DFT results

compound  space group  case  measured  theory  remark  result
Sc4Ga3PN8  Pm, monoclinic  -  -  LDA  -  DOS near EF (about ±0.4 eV) 0.184 states/eV per atom
intermetallic CePd2Ga2  P4/nmm, tetragonal  (110) biaxial strain, ε = +1.5%  -  PET-OMat-S (machine-learned potential)  -  cell volume per atom 19.5 Å^3/atom
ordered K0.5Li0.5BiO3  R3, rhombohedral  -  -  MACE-MPA-0 (machine-learned potential)  -  ΔHf -1.25 eV per atom
intermetallic NiAgCu4Al2  R3m, rhombohedral  -0.8% axial strain in the [11-20] direction  -  PBEsol  -  unit-cell edge length a 4.149 angstrom; unit-cell parameter c 20.35 angstrom; mass per unit volume 7.862 g/cc; mean nearest-neighbor separation 2.480 angstrom; shortest Ni nearest-neighbour distance 2.462 angstrom; maximum distance from Ni to its first-shell neighbors 2.981 angstrom
ordered MgSn0.5Si0.5N2  I-4, tetragonal  (001) biaxial strain, ε = -3%  -  HSE06@PBE  -  calculated band-gap energy 3.55 eV
PbSc2TiO6  R32  at 6 GPa  -  PBE  -  electron band mass 1.85 m₀
intermetallic Ru2CoNiAl4  R-3m, rhombohedral  -  -  revTPSS  -  cell volume per atom 12.4 Å^3/atom
ordered AlTe0.5Se0.5  R3m, rhombohedral  at the lattice parameters of Ga2TeSe  -  PBE+D3(BJ)  without LO-TO splitting  highest optical phonon frequency at Γ 447 1/cm
ordered In0.5Ga0.5Se  R3m, rhombohedral  ε_biax = +2% in the (0001) plane, all other strains zero  -  LDA  -  minimum optical phonon frequency ω_min at the Γ point (imaginary modes negative) 46.38 1/cm
strontium niobium ruthenium oxide Sr2NbRuO6  I4/m, tetragonal  -  -  SevenNet-l3i5 (machine-learned potential)  without LO-TO splitting  highest optical phonon frequency at Γ 728 1/cm
Ti3N2O3  Cmc21, orthorhombic  (001) biaxial strain, ε = +1.6%  -  PBE  -  maximum distance from O to its first-shell neighbors 2.221 angstrom; εzz (z normal to the (001) plane) -1.170 %
InAlPSb  Pmm2  -1.2% uniaxial strain along [001]  -  PBEsol+D3(BJ)  -  minimum optical phonon frequency ω_min at the Γ point (imaginary modes negative) 59.28 1/cm
ottemannite tin sesquisulfide  -  (010) biaxial strain, ε = +3%  -  LDA  -  orientationally averaged effective hole mass (harmonic average) 0.774 m₀; ΔE vs. the undeformed cell 6.462 meV per atom; average in-plane normal stress (+ tensile, − compressive) 1.419 GPa
zinc bismuth titanium oxide ZnBi2TiO6  P4/mmm, tetragonal  -  -  PBE  -  mass per unit volume 8.425 g/cc; mean nearest-neighbor separation 2.092 angstrom; unit-cell edge length a 3.917 angstrom; unit-cell parameter c 8.059 angstrom; shortest Bi nearest-neighbor distance 2.652 angstrom
LaHg  Pm-3m  on the lattice of LaZn  -  PBEsol+D3(BJ)  -  DOS near EF (about ±0.2 eV) 1.077 states/eV per atom; ⟨vF⟩ 4.870 10⁵ m/s
K2La2SiC3O12  Pm, monoclinic  (001) biaxial strain, ε = +1.5%  -  PBEsol  -  electron band mass 0.99 m₀
diamond-cubic Ge  Fd-3m  -  bulk modulus 77 GPa (diamond cubic)  GFN1-xTB (tight binding)  -  bulk modulus K 69 GPa
ordered Hg0.5Zn0.5Se  P63mc, hexagonal  -  -  PBE0  -  calculated minimum direct energy gap 1.103 eV
ordered Na0.5Li0.5MgF3  Amm2, orthorhombic  at p = 10 GPa  -  PBEsol  -  cell volume per atom 9.3 Å^3/atom
ordered Ga0.5Al0.5As  P-3m1, trigonal  -  -  optB88-vdW  without LO-TO splitting  highest optical phonon frequency at Γ 221 1/cm
lead tin titanium oxide Pb2SnTiO6  P4mm, tetragonal  at p = 6 GPa  -  LAK  -  calculated minimum direct energy gap 2.469 eV
rutile TiO2  P42/mnm  +2.4% biaxial strain in the (001) plane  unstrained TiO2 (P42/mnm): volume 10.40 Å³/atom (diffraction)  r²SCAN  -  cell volume per atom 10.8 Å^3/atom
NiFe  C2/m  +1.5% biaxial strain in the (100) plane  unstrained NiFe (tetrataenite, P4/mmm): density 8.275 g/cm³ (calculated from cell)  PBE  -  unit-cell edge length a 8.264 angstrom; length of lattice vector b 2.561 angstrom; unit-cell parameter c 4.455 angstrom; mass per unit volume 8.208 g/cc; mean nearest-neighbor separation 2.458 angstrom; shortest Fe nearest-neighbour distance 2.458 angstrom
intermetallic CoZnAl  F-43m, cubic  -  -  PBE  -  elastic stiffness c44 23.33 GPa; Poisson's ratio (Voigt–Reuss–Hill average) 0.387; isotropic aggregate VP 5.189 km s⁻¹; transverse elastic wave velocity in the polycrystal 2.226 km s⁻¹; θD from elastic constants 304.7 K